Computed values

Q: What does SevenNet-0 (machine-learned potential) give for ordered Sn0.25Ge0.75Te (space group R-3m, no. 166)?
A: The elastic modulus C44 is 55.08 GPa, the Poisson's ratio (Hill) is 0.249, the longitudinal wave velocity of the polycrystalline aggregate is 3.857 km/s, the polycrystalline transverse sound velocity is 2.229 km/s and the elastic Debye temperature θ_D is 241.3 K.
In experiments on Sn0.25Ge0.75Te (alloy, R3m), the longitudinal speed of sound is 3 km/s (resonant ultrasound spectroscopy) and the transverse speed of sound is 1.6 km/s (resonant ultrasound spectroscopy). In experiments on Sn0.25Ge0.75Te (alloy, R3m), the Poisson's ratio is 0.29 (resonant ultrasound spectroscopy at room temperature).

Task: estimate the DFT-HSE06 result for copper germanium sulphide (Cu2GeS3) (space group Imm2, no. 44) (ε_biax = +0.5% in the (001) plane) (remark: doubtful).
Answer: computed band-gap energy 0.67 eV
As measured, unstrained Cu2GeS3 (Cc) has a band gap of 1.65 eV (powder, 295 K, quantum-efficiency edge).

Q: What does HLE17 give for RbTlP (space group C2/m) (remark: doubtful: the gap is so narrow that the bands may be crossed or inverted)?
A: The computed min. direct gap is 0.239 eV.

Task: estimate the DFT-HSE06 result for Ba6Ni5O15 (space group R32) (+2% biaxial strain in the (10-10) plane).
Answer: highest spin magnetic moment among all atomic sites 1.703 μB

Task: estimate the HSEsol+SOC result for SnTiMoS6 (space group P3m1) (on the lattice of SnZrMoS6).
Answer: average DOS within approximately ±0.2 eV of the Fermi level 0.169 states/eV per atom

Task: estimate the DFT-PBEsol result for Co3PtNi2 (space group P2/m, no. 10) (uniaxial strain ε = +0.75% along [010]).
Answer: average DOS within approximately ±0.2 eV of the Fermi level 1.157 states/eV per atom, spin polarisation near the Fermi level -69.74 %, highest spin magnetic moment among all atomic sites 1.768 μB, E_strain 0.743 meV atom⁻¹ and applied uniaxial stress (σ > 0 for tension) 2.636 GPa

Task: estimate the PBEsol+D3(BJ)-ATM+SOC result for Xe (space group Fm-3m).
Answer: volume per atom 54.8 Å³/atom

Task: estimate the MACE-MPA-0 (machine-learned potential) result for Hf2FeIr (space group P4/mmm).
Answer: formation energy from the elements -0.64 eV/atom

Task: estimate the HISS result for CoCu3Ni3 (space group Imm2, no. 44).
Answer: net spin moment 0.66 μ_B/atom

Task: estimate the DFT-HSE06 result for Pb3Zn5S6Te2 (space group P3m1, no. 156) (remark: doubtful: so small a gap may close between the k-points).
Answer: computed band-gap energy 0.07 eV

Q: What does DFT-PBEsol give for RhCo3C (space group Pm-3m)?
A: The volume per atom is 10.4 Å³/atom.

Task: estimate the DFT-PBEsol result for LuMoO4 (space group I41/amd, no. 141) (remark: without LO-TO splitting).
Answer: maximum zone-center phonon frequency (no LO-TO splitting) 878 cm-1

Q: What does r2SCAN+D3(BJ) give for PtNb2S6 (space group P-1, no. 2) (ordered C2/m structure)?
A: The average DOS within approximately ±0.4 eV of the Fermi level is 0.415 states/eV per atom.

Q: What does DFT-HSE06 give for TiTaFePt (space group F-43m, no. 216) (remark: doubtful: it includes the strain energy of another functional's geometry)?
A: The formation energy from the elements is -0.37 eV/atom.

Task: estimate the PBEsol+DMFT result for B2 TiAu (at 2.5 GPa).
Answer: largest long-lived d-shell local moment in the paramagnetic state 0.593 μB, largest instantaneous d-electron local moment 1.745 μB and quasiparticle mass renormalization 1.510

Q: What does DFT-r2SCAN give for Lu3AlO6 (space group R3, no. 146) (at 9 GPa)?
A: The volume per atom is 11.5 Å³/atom.